First-principles data

Compound & Space group & Case & Method & Theoretical band gap Eg [eV] & expt. \\
\hline
CuCdBaAs2 & I-4m2, #119 & - & OFR2 & 0.00 & - \\
ScYN2 & P4/nmm & - & HSE06 & 1.03 & - \\
CdCu2GeSe4 & I-4, #82 & on the lattice of Cu2ZnGeSe4 & HSE06 & 1.17 & unstrained CdCu2GeSe4 (α, stannite type, I-42m): band gap 1.29 eV \\
Y4Ba3O9 & R-3, #148 & on the lattice of Ba3In4O9 & GW (G0W0 from HSE06) & 5.64 & unstrained Y4Ba3O9 (R3): band gap 5.59 eV (powder, diffuse reflectance) \\